Simulation summary

We ran PBEsol ΔSCF, scaled to measurement on ZnY2S4 (space group Pnma) and found that its est. first 4f-to-5d transition energy of Ce(III) in absorption is 2.73 eV. When LaSi3N5 (space group P2_12_12_1) is calculated with r2SCAN+U ΔSCF, scaled to measurement, the est. first 4f-to-5d transition energy of Ce(III) in absorption is 3.51 eV. When tricalcium aluminate (space group I4/mmm) is calculated with PBEsol ΔSCF, scaled to measurement, the est. first 4f-to-5d transition energy of Ce(III) in absorption is 1.73 eV. We ran r2SCAN+U ΔSCF, scaled to measurement on SnLa2CaO6 (space group R-3) and found that its est. first 4f-to-5d transition energy of Ce(III) in absorption is 3.97 eV. We ran r2SCAN+U ΔSCF, scaled to measurement on Ca2O2F2 (space group C2/m) and found that its est. first 4f-to-5d transition energy of Ce(III) in absorption is 3.07 eV. When GdB2O5H (space group P2_1/c) is calculated with r2SCAN+U ΔSCF, scaled to measurement, the est. first 4f-to-5d transition energy of Ce(III) in absorption is 3.51 eV. When SnMgLa2O6 (space group R-3) is calculated with r2SCAN+U ΔSCF, scaled to measurement, the est. first 4f-to-5d transition energy of Ce(III) in absorption is 4.23 eV. We ran r2SCAN+U ΔSCF, scaled to measurement on AlGd3O6 (space group Cmc2_1) and found that its est. first 4f-to-5d transition energy of Ce(III) in absorption is 2.97 eV.